First-principles data

- Nb4Pd3PtSi8 [I-42m]: r²SCAN formation energy -0.51 eV atom⁻¹
- Rb2ZnSnTe4 [I-42m], uniaxial strain ∥ [001]: -1%: GGA-PBEsol effective mass of electrons 0.29 m0
- calcium orthogermanate (Ca2GeO4) [I4/mmm], at a pressure of 16 GPa: vdW-DF-cx effective mass of electrons 0.49 m0
- WSn2S4Se2 [C2/m]: rev-vdW-DF2 V/N 22.6 A^3/atom
- α-alane (aluminum hydride): LDA effective mass of electrons 0.32 m0
- thallium lead iodide (TlPbI3) [Pnma]: GW (G₀W₀@r2SCAN) computed band-gap energy 3.27 eV [measured: TlPbI3 (Cmcm): band gap = 2.23 eV (powder, 295 K, diffuse reflectance)]
- zinc-blende mercury selenide: r²SCAN polycrystalline longitudinal sound velocity 2.956 km/s, polycrystalline shear wave velocity 1.325 km/s, Debye temperature from elastic constants 143.7 K [measured: Debye temperature = 151 K (from elastic constants, 10 MHz pulse-echo elastic constants)]
- Mn2CuGaN [P4/mmm]: WC (remark: not the ground state; doubtful: it includes the strain energy of another functional's geometry) formation energy -0.20 eV atom⁻¹
- NaLiVF6 [P312]: r²SCAN D(E) averaged from about 0.2 eV below to about 0.2 eV above E_F 0.855 states/eV per atom, electron spin polarization in an energy window around E_F 100 %, largest single-site spin moment (m_max) 1.016 Bohr magnetons
- Be2Zn3S4Te [R3m]: GGA-PBEsol directionally averaged hole effective mass (harmonic mean) 0.358 m0, median optical transition energy E_med 6.029 eV
- Sc3Ir2Mg3 [P-62m]: HSE D(E) averaged from about 0.2 eV below to about 0.2 eV above E_F 0.455 states/eV per atom, Voigt–Reuss–Hill shear modulus 34.19 GPa, Hill-averaged Young's modulus 91.28 GPa, stiffness matrix element C11 133.5 GPa, stiffness matrix element C12 86.64 GPa, stiffness matrix element C13 58.58 GPa
- ordered Ta0.5Nb0.5Mo6 [R-3], biaxially strained by +1.5% in the (0001) plane: r²SCAN a-axis lattice constant 12.03 Å, c-axis lattice parameter 5.424 Å, crystallographic density D_x 10.45 g/cm3, mean nearest-neighbour distance 2.707 Å, shortest Ta–neighbor distance in the first coordination shell 2.712 Å, longest Ta–neighbour distance in the first coordination sphere 2.796 Å
- monoclinic Cu2SiS3 [Cc], biaxially strained by -1.5% in the (001) plane: r²SCAN (remark: doubtful) effective mass of electrons 0.30 m0
- C6H10S2 [P21/c]: HSE06+D3 a-axis lattice constant 5.255 Å, lattice parameter b 13.85 Å, c-axis lattice parameter 11.47 Å, crystallographic density D_x 1.248 g/cm3, mean nearest-neighbour distance 1.169 Å, conventional unit-cell parameter β 111.1 °
- Lu2Zn3Si [Fmmm]: r2SCAN+SOC (remark: doubtful: it includes the strain energy of another functional's geometry) formation energy -0.52 eV atom⁻¹
- SnSi7 [P-4m2]: r²SCAN (remark: without LO-TO splitting) top zone-centre optical mode 494 cm^-1